| compound | symmetry | case | method | result | lab value |
|---|---|---|---|---|---|
| Sr₃Ru₂O₇ | I4/mmm | uniaxially strained by +1% along [100] | PBE | V/N 14 Å³/atom | unstrained Sr3Ru2O7 (I4/mmm): volume 12.96 Å³/atom (diffraction) |
| PbSnF₂I₂ | P4mm | - | HSE06@PBE | calculated direct band gap 2.538 eV | - |
| Ni3V4O6F6 | C2 | - | PBE+U | net spin moment 0.1 μB/atom | - |
| ordered Hf₀.₄Zr₀.₆N | R3̄m | uniaxial strain ∥ [010]: +1%, transverse dimensions constant | r2SCAN | density of electronic states g(E) within roughly 0.2 eV on either side of the Fermi level 0.314 states/eV per atom; E_strain 1.755 meV per atom; uniaxial tensile stress (negative in compression) 4.732 GPa | - |